First-principles data

- ordered HgTe0.75S0.25 in P-43m: Stillinger-Weber (force field) speed of sound (shear waves, polycrystal) 1.405 km/s, Debye temperature from elastic wave velocities 149.1 K
- (010)-oriented SnHfS3 surface in Pnma, d_slab = 7.4 Å: DFT (LDA) CBM depth below vacuum 4.62 eV
- ordered InAs0.5P0.5 in P-4m2: GFN1-xTB (tight binding) highest zone-center phonon frequency of the computed cell 326.4 cm^-1, ΔE_mix vs. F-43m InAs and F-43m InP -25.58 meV atom⁻¹
- LaYAl2O6 in R32, V_{Al}^{0}, 40-atom cell, chemical potentials of the pure elements: PET-OMat-S+D3(BJ) (machine-learned potential) energy of formation 12.03 eV
- GaAlAs2 in Cm, neutral As vacancy (site 6 of 8), 32-atom cell, from the pure elements: PBE+D3(BJ) (remark: doubtful: it includes the strain energy of another functional's geometry) energy of formation 3.46 eV
- Rb2SnBrCl5 in I4mm: HSE06@PBE computed band gap 3.32 eV
- (11-20)-oriented SrPtZnGa surface in R3m, d_slab = 10.9 Å: r2SCAN+SOC density of states within about 0.2 eV of the Fermi energy 0.521 states/eV per atom
- (001)-oriented C49 titanium disilicide surface in Cmcm, d_slab = 5.3 Å: revPBE WF 4.32 eV; vs measured: TiSi2 (Fddd): work function 4 eV (approximate mid-value of reported values)
- ordered WS1.5Se0.5 in P-3m1, V_{Se}^{0}, 36-atom supercell: GFN1-xTB (tight binding) (remark: doubtful: it relaxed to a cell whose proportions differ from the given one's by over 8%) computed maximum bandgap in the neighbourhood of the Fermi energy 0.644 eV, computed ε(lowest unoccupied) − ε(highest occupied) 0.644 eV
- ordered W0.5Mo0.5Te2 in Pm, ultrathin sheet, 1-layer-thick film: vdW-DF-cx WF 4.48 eV
- TaNbC2 in R-3m, Cr substituting for Nb, 1 in 7: PET-OMat-S (machine-learned potential) energy of substitution 1.71 eV
- Y2Sc2In3N7 in Imm2: PET-OMat-S (machine-learned potential) Hill shear modulus 94.21 GPa, E_Hill 236.6 GPa, Poisson's ratio from the Hill-averaged bulk and shear moduli 0.255
- W2MoReS8 in Pm: r2SCAN+D3(BJ) formation energy from the elements -0.86 eV/atom
- Na3BSe2S in Cc: DFT (PBEsol) ΔE_mix vs. C2/c Na3BS3 and C2/c Na3BSe3 1.441 meV atom⁻¹
- (100)-oriented Ti4CN surface in I-4m2, d_slab = 4.2 Å: DFT (PBEsol) density of states within about 0.2 eV of the Fermi energy 0.802 states/eV per atom
- Cd2ZnSeTe2 in Imm2: DFT (PBEsol) cell length a 4.370 Å, lattice parameter b 4.402 Å, c lattice constant 18.72 Å
- wurtzite AlP in P63mc, (10-10) surface, 16.7 Å film: DFT (r2SCAN) computed lowest direct band-gap energy E_dir 2.289 eV; vs measured: bulk AlP (zincblende, F-43m): smallest direct gap 3.62 eV (298 K)
- MoNiSi, (110) film, about 10 Å thick (on the ordered crystal's own axes), with Cr for the outermost Mo: DFT (PBE) average distance from each atom to its closest neighbor 2.354 Å, out-of-plane distance between the outermost atoms 8.088 Å, shortest interatomic distance between a substituted site and the remainder of the film 2.455 Å
- (001)-oriented ordered In0.5Ga0.5Bi surface in P-4m2, d_slab = 9.6 Å: DFT (PBEsol) WF 4.41 eV
- (010)-oriented ordered PbS0.5Te0.5 surface in C2/m, d_slab = 11.0 Å: DFT (PBEsol) ionization potential 4.50 eV
- nickelous oxide in R-3m, Sb_{Ni}, 1 out of 14: DFT (PBEsol) cell length a 2.973 Å, c lattice constant 7.196 Å, average bond length at the dopant site (6 nearest neighbors) 2.258 Å, change in cell volume per atom 5.000 %
- WZrSi2 in Pmc21, (010) surface, 5.0 Å film: DFT (PBEsol) WF 4.06 eV
- GaAlNAs in R3m, neutral As vacancy, 28-atom cell: DFT (PBE) average displacement of first-nearest-neighbor atoms away from the defect site -0.199 Å, displacement d_max of the most displaced host atom 0.475 Å
- WMo2S6 in Cm, ultrathin sheet, 2 ML: vdW-DF-cx computed lowest direct band-gap energy E_dir 1.195 eV
- MgMo4Al in C2/m, Mo_{Mg}^{0}, 36-atom cell, chemical potentials of the pure elements: PET-OMat-S (machine-learned potential) energy of formation -0.58 eV
- AuCuSn2 in P-3m1: DFT (PBEsol) single-crystal elastic constant C13 64.09 GPa, single-crystal elastic constant C33 174.0 GPa, single-crystal elastic constant C44 43.82 GPa
- TiSnO4 in P63mc: rigid-ion Morse (force field) (remark: doubtful: the cell and its end members may not have kept one structure) ΔE_mix vs. P63/mmc TiO2 and P63/mmc SnO2 -1.504 meV atom⁻¹
- In2GaAl2As5 in R3m: PBEsol+D3(BJ) electron effective mass m* 0.04 m0
- Ca2Au2Pb in P4/mbm: PBE+D3(BJ) density of states within about 0.2 eV of the Fermi energy 0.392 states/eV per atom
- white tin (elemental tin), (110) surface, d_slab = 12.4 Å: DFT (LDA) WF 4.68 eV; vs measured: Sn (I41/amd): work function 4.42 eV
- FeSi-type chromium monosilicide, H_{i}^{0}, 32-atom supercell: PW91 density of states within about 0.4 eV of the Fermi energy 0.968 states/eV per atom, total spin moment per cell 0.009 Bohr magnetons, maximum local spin moment 0.001 Bohr magnetons
- germanium(II) telluride, (11-20) slab, thickness ≈ 8 Å, Cd substituted for the outermost Ge: DFT (LDA) CBM depth below vacuum 4.55 eV